At the MS2 level, Ge (pressure: 3 GPa) shows a volume per atom of 22 Å3/atom. Measurements on Ge (Fd-3m) at ambient pressure find a volume of 22.64 Å³/atom (298 K, diffraction).
At the GGA-PBE level, hcp Re (+1.5% biaxial strain parallel to (10-10)) shows a volume per atom of 15 Å3/atom. When unstrained Re (P63/mmc) is measured, the volume is 14.71 Å³/atom (diffraction).
According to PET-MAD-S 1.6 (machine-learned potential), the sodium zinc antimonide NaZnSb (P4/nmm, no. 129) (pressure: 1 GPa) has a volume per atom of 23 Å3/atom. When NaZnSb (P4/nmm) at ambient pressure is measured, the volume is 24.61 Å³/atom (diffraction).
According to PET-OMAD-S (machine-learned potential), the Ti-Al-Ru compound TiAl₂Ru₃ (P4/mmm, no. 123) has a volume per atom of 13 Å3/atom.